DFT results

| formula | symmetry | case | functional | volume [Å³ per atom] | observed |
|---|---|---|---|---|---|
| wurtzite gallium(III) antimonide | No. 186 | -2.4% [11-20] uniaxial strain | r2SCAN | 28 | - |
| MgO | Fm-3m | -1.6% biaxial strain in the (111) plane | rigid-ion Morse (force field) | 9 | unstrained MgO (Fm-3m): volume 9.35 Å³/atom (300 K, diffraction) |
| baddeleyite-type titania | - | - | PBEsol | 10 | volume 8.68 Å³/atom (diffraction) |
| Sc3NSe3 | No. 189 | -1.5% [11-20] uniaxial strain | CHGNet 0.3.0 (machine-learned potential) | 20 | - |
| Mg3HgSTe3 | Pmm2 | - | PBEsol | 31 | - |
| Sn6C5Ge | P3m1 | at 4 GPa | LDA | 17 | - |
| ordered In0.2Ga0.8As | No. 160 | at a pressure of 8 GPa | PET-OMat-S (machine-learned potential) | 22 | - |
| NbVO4 | No. 4 | - | PBEsol | 11 | - |
| ordered KTa0.5Nb0.5O3 | No. 160 | - | PET-OMat-S (machine-learned potential) | 13 | - |
| W4S3Se4Te | Cm | +0.8% uniaxial strain along [010] | rev-vdW-DF2 | 20 | - |
| cubic cuprous nitride | - | -1.2% [001] uniaxial strain | AM05 | 13 | unstrained Cu3N (Pm-3m): volume 13.87 Å³/atom (diffraction) |
| VNbC2 | P4/mmm | - | PET-OMAD-S (machine-learned potential) | 10 | - |